Simulation summary

At the hybrid DFT (HSE06) level, Sc3Si5 [P-62m, hexagonal] shows a computed bandgap energy of 0.00 eV.

At the DFT (PBEsol) level, β-molybdenum diboride [R-3m, rhombohedral] (at 2.5 gigapascals) (remark: without LO-TO splitting) shows a highest optical phonon frequency at Γ of 938 cm^-1.

At the MS-B86bl level, Al2BiSe [R-3m, rhombohedral] shows a computed bandgap energy of 0.00 eV.

According to DFT (r2SCAN), CdGaSbS [R3m, rhombohedral] (-1.6% (11-20) biaxial strain) has an E_strain of 5.167 meV atom⁻¹ and an avg. in-plane stress (+ = tension) of -1.782 GPa.

According to HSEsol, LaFe2Ge2 [I4/mmm, tetragonal] has a computed bandgap energy of 0.00 eV. Measurements on LaFe2Ge2 (I4/mmm) find a band gap of 0 eV (a metal, no gap).

At the PET-OMat-S (machine-learned potential) level, MgCd3S4 [P-43m, cubic] shows a softest optical mode frequency at q = 0 (negative if unstable) of 55.46 cm^-1.

According to DFT (PBEsol), Ni3Ge [P6_3/mmc, hexagonal] has an atomic volume of 11.0 Å³ per atom.

According to hybrid DFT (HSE06), Na2LiSb [P6_3/mmc, hexagonal] has an atomic volume of 25.7 Å³ per atom.

At the DFT (LDA) level, SrBiBS4 [C2/m, monoclinic] (remark: doubtful: it includes the strain energy of another functional's geometry) shows a formation enthalpy of -0.99 eV per atom.

According to GAM, Ca2LaTaO6 [R-3, rhombohedral] (remark: doubtful) has a CBM effective mass of 3.04 m_0.

At the DFT (r2SCAN) level, La2IrCuC [P4/mmm, tetragonal] shows an average DOS within approximately ±0.2 eV of the Fermi level of 0.405 states/eV per atom, a free-carrier plasma energy averaged over all directions of 4.046 eV, an ab-plane unscreened plasma frequency of 3.806 eV, a c-axis Drude plasma frequency of 4.487 eV, a direction-averaged ρλ of 19.32 10⁻¹⁶ Ω m² and a basal-plane ρλ of 20.71 10⁻¹⁶ Ω m².

According to DFT (r2SCAN), Sr4Ir4AlCdSi2 [I4mm, tetragonal] has an average DOS within approximately ±0.4 eV of the Fermi level of 0.386 states/eV per atom.

At the MACE-MPA-0 (machine-learned potential) level, Sn2TaSb3O12 [P1, triclinic] shows an arithmetic mean of the Voigt and Reuss shear moduli of 57.12 GPa, an isotropic Young's modulus in the Voigt–Reuss–Hill (VRH) scheme of 141.5 GPa, a frequency of the highest optical mode at Γ in the computed cell of 830.1 cm^-1, an energy relative to the composition-weighted average of SnSb2O6 and SnTa2O6 in their C2/c forms of -8.359 meV atom⁻¹, a polycrystalline Poisson's ratio ν (Hill average) of 0.239 and a longitudinal sound speed in the polycrystalline material of 5.014 km/s.

According to DFT (PBEsol), LISe [P-4m2, tetragonal] has a direction-averaged hole mass mh (harmonic mean) of 0.387 m_0, an arithmetic mean of the Voigt and Reuss shear moduli of 13.78 GPa, an isotropic Young's modulus in the Voigt–Reuss–Hill (VRH) scheme of 36.62 GPa, a C11 of 70.40 GPa and a C12 of 16.78 GPa.

According to DFT (LDA), MgZnO2 [C2/m, monoclinic] (ε = -3% along [010], all other strain components zero) has a computed bandgap energy of 2.33 eV. Measurements on MgZnO2 (alloy, P63mc) find a band gap of 4.5 eV (film).

At the r²SCAN+D4 level, RbAg2H3 [Immm, orthorhombic] (using the RbNa2H3 cell parameters) shows an average DOS within approximately ±0.2 eV of the Fermi level of 0.100 states/eV per atom.

According to SCAN, Mo2W3N5 [P-6m2] has an average DOS within approximately ±0.2 eV of the Fermi level of 0.556 states/eV per atom.

According to DFT (PBEsol), Na2SnGeCl6 [R3] (-1.5% uniaxial strain along [1-100], other dimensions held) has a softest optical mode frequency at q = 0 (negative if unstable) of 47.03 cm^-1, an ε∞ (isotropic average) of 3.715 and a zero-frequency electronic refractive index (directional average) of 1.927.

According to SOGGA, CrSnO4 [Cmmm, orthorhombic] has a computed bandgap energy of 0.00 eV.

At the r²SCAN+rVV10 level, silver indium diselenide [R-3m, rhombohedral] (+1.5% uniaxial strain parallel to [1-100]) shows an atomic volume of 22.3 Å³ per atom. In experiments on unstrained AgInSe2 (I-42d), the volume is 27.27 Å³/atom (diffraction).

At the DFT (PBEsol) level, ZrRuIrAl [F-43m, cubic] shows a longitudinal sound speed in the polycrystalline material of 5.764 km/s, a transverse elastic wave velocity in the polycrystal of 3.147 km/s and an elastic-constant Debye temperature TD of 421.1 K.

According to DFT (r2SCAN), SrInGeH [P3m1, trigonal] has a softest optical mode frequency at q = 0 (negative if unstable) of 98.93 cm^-1.

At the hybrid DFT (HSE06) level, Cu2CdTiS4 [I-42m] shows a computed bandgap energy of 1.77 eV.

At the AM05 level, Ni2Sn [Pmmn] shows an average DOS within approximately ±0.2 eV of the Fermi level of 0.481 states/eV per atom.

According to hybrid DFT (HSE06), AgPb2Br5 [C2/c, monoclinic] (at 0.5 gigapascals) has a computed bandgap energy of 3.03 eV.

At the DFT (PBEsol) level, RhPdCuAl [F-43m] shows a C44 of 113.0 GPa, a polycrystalline Poisson's ratio ν (Hill average) of 0.321, a longitudinal sound speed in the polycrystalline material of 5.694 km/s, a transverse elastic wave velocity in the polycrystal of 2.926 km/s and an elastic-constant Debye temperature TD of 414.2 K.

According to HISS, Al2B2N2SbAs [Cm, monoclinic] (using the Ga2B2N2SbAs cell parameters) (remark: doubtful) has a computed bandgap energy of 0.35 eV.

According to r²SCAN+D4, KBa2TlI6 [R3, rhombohedral] has a direction-averaged hole mass mh (harmonic mean) of 4.125 m_0.

At the DFT (r2SCAN) level, CoNiIr4 [P4/mmm, tetragonal] shows an average DOS within approximately ±0.2 eV of the Fermi level of 1.095 states/eV per atom, a spin polarisation of the electronic states near the Fermi level of -1.62 % and a highest spin moment of any atom of 1.846 Bohr magnetons.

According to DFT (LDA), TaRhPtPd [I-4m2, tetragonal] has an average DOS within approximately ±0.2 eV of the Fermi level of 0.608 states/eV per atom and a Fermi velocity averaged over the Fermi surface of 3.786 10⁵ m/s.

At the HISS level, orthorhombic copper metagermanate (remark: not the ground state) shows a total magnetic moment per atom of 0.20 μ_B/atom.

According to r²SCAN+D3(BJ)-ATM+SOC, Ti4Ru3Ag [Pmmm, orthorhombic] (using the Ti4Ru3Cu cell parameters) has an average DOS within approximately ±0.2 eV of the Fermi level of 0.641 states/eV per atom.